DFT-r2SCAN gives Ruddlesden-Popper Ca₃Ti₂O₇ a calculated band gap of 2.90 eV. Experiment gives Ca3Ti2O7 (Cmc21) a band gap of 3.94 eV (single crystal, 300 K, optical absorption).

r2SCAN+D4 predicts that AlTeBr₃Cl₄ (No. 146) has a density of 3.08 g/cm³.

PET-MAD, harmonic (on a structure that the potential relaxed and DFT didn't) predicts that AcAsS (No. 11) has a lowest optical phonon at Γ (negative if imaginary) by a learned potential of 59 cm⁻¹, a highest phonon at Γ without the LO shift by a learned potential of 237 cm⁻¹, a lowest phonon among the waves that double the cell (negative if imaginary) by a learned potential of 35 cm⁻¹, a most imaginary phonon (negative, or 0 if there is none) by a learned potential of 0 cm⁻¹, a top of the phonon spectrum by a learned potential of 270 cm⁻¹ and a mean phonon frequency by a learned potential of 145 cm⁻¹.

DFT-r2SCAN predicts that Mn₄AlB₄ (No. 71) has a lead of parallel spins over the best other order of -12 meV per magnetic atom.